TiWGa₆ (010) surface (space group C2/m, monoclinic), 7.6 Å film by DFT-PBE → work function φ 4.34 eV
MnP-type WP (space group Pnma), (100) surface, 8.5 Å film by DFT-PBEsol → γ_surf 2.52 J/m2
SnGeSi6 (space group P-42m), In substituting for Ge, 1 in 4 by DFT-PBEsol → calculated energy of the lowest unoccupied state relative to the highest occupied state 0.000 eV
LiNbO3-type zinc tin trioxide (space group R3c, rhombohedral) by DFT-PBEsol → cell length a 5.287 Å, c-axis length 14.03 Å, volumetric mass density 6.811 g cm⁻³, mean nearest-neighbor separation 2.010 Å, average distance between Sn and its 6 nearest neighbours 2.082 Å; vs measured: a = 5.262, c = 14.003 Å (powder)
pyrite-type PtSb2 (space group Pa-3), neutral Pt-on-Sb antisite, 24-atom cell, Sb-rich by DFT-PBE (remark: doubtful: it includes the strain energy of another functional's geometry) → energy of formation 2.78 eV
HfMoCO (space group P3m1, trigonal), niobium replacing hafnium, 11.1% Nb by DFT (LDA) → cell length a 2.939 Å, c-axis length 5.825 Å, ⟨d_NN⟩ (dopant site, 6-fold coordination) 2.279 Å, atomic volume change ΔΩ/Ω_0 -0.443 %
NbWSe₄ (space group P6̄m2, hexagonal), bismuth replacing tungsten, 1 in 4 by DFT-r2SCAN → DOS within ~0.4 eV of E_F 0.492 states/eV per atom
WSSe (space group P-3m1), sheet, 1 layer by HSE06@PBE (remark: doubtful) → CBM depth below vacuum 3.66 eV